First-principles data

CdHgSTe (R3m) was studied in Stillinger-Weber (force field), where its V/N equals 29.1 Å3/atom.

PdAuSn8 (C222) (+1.5% equibiaxial strain in (001)) was studied in DFT-PBEsol, where its longest center-to-vertex distance in the Sn coordination polyhedron equals 3.086 Å and its ε⊥ (normal to the (001) plane) equals -1.528 %.

ZrTi3VN5 (I4mm) was studied in RPBE, where its electronic density of states near the Fermi level (within about 0.2 eV) equals 0.517 states/eV per atom, its spin polarization P close to the Fermi level equals 15.55 % and its largest on-site spin moment equals 1.045 μ_B.

Within DFT-PBEsol, SrCa6Cd (P4/mmm) (-1.6% equibiaxial strain in (001)) is found to have a V/N of 37.2 Å3/atom.

Within MACE-MPA-0 (machine-learned potential), CuZnAlP2 (Pmmm) is found to have a formation energy of 0.10 eV per atom.

Within DFT-PBEsol, Zr2Mo2C3Si (P63mc) (+0.75% uniaxial strain along [1-100]) is found to have an electronic density of states near the Fermi level (within about 0.4 eV) of 0.371 states/eV per atom, a strain energy Es of 0.711 meV/atom and a uniaxial stress (+ tensile, − compressive) of 2.389 GPa.

Within DFT-PBEsol, GeSi2O6 (C2) (+2.4% uniaxial strain along [001]) is found to have a V/N of 13.2 Å3/atom.

Within DFT (LDA), ReCl6 (R-3) (at 2 GPa) is found to have an electronic density of states near the Fermi level (within about 0.2 eV) of 0.777 states/eV per atom and a largest on-site spin moment of 0.000 μ_B.

L10 AuCu (-2% equibiaxial strain in (001)) was studied in EAM (force field) (remark: doubtful: it relaxed to a cell whose proportions differ from the given one's by over 8%; without LO-TO splitting), where its top zone-centre optical mode equals 194 cm^-1.

Within AM05, Fe2Co2Pd (R3m) is found to have an electronic density of states near the Fermi level (within about 0.2 eV) of 1.186 states/eV per atom, a spin polarization P close to the Fermi level of -73.73 % and a largest on-site spin moment of 2.769 μ_B.

In3GaO6 (R3) (+1.2% [0001] uniaxial strain) was studied in PET-MAD-S 1.6 (machine-learned potential), where its V/N equals 12.0 Å3/atom.

Within DFT-r2SCAN, KSbS2 (C2/c) is found to have a unit-cell parameter a of 8.861 Å, a b of 9.200 Å, a lattice parameter c of 6.904 Å, a theoretical density of 3.129 g/cc, a mean nearest-neighbour (NN) spacing of 2.635 Å and a lattice angle β of the conventional cell of 121.9 degrees. When it is measured, a = 8.75, b = 8.98, c = 6.84 Å (on the paper's own axes) and the density is 3.19 g/cm³ (direct density measurement).

Ga4TeSe2S (R3m) (-0.75% [11-20] uniaxial strain) was studied in PET-MAD-S 1.6+D3(BJ) (machine-learned potential), where its V/N equals 24.8 Å3/atom.

Zr2WSiO8 (R3m) (+0.75% [0001] uniaxial strain) was studied in DFT-r2SCAN, where its V/N equals 26.0 Å3/atom.

metallic lithium (Im-3m) was studied in DFT-PBE, where its V/N equals 20.3 Å3/atom. Experimentally, Li (Im-3m) has a volume of 21.61 Å³/atom (293 K, diffraction).

Within PW91, ScBiO2S (I4mm) is found to have a calculated energy gap of 1.70 eV.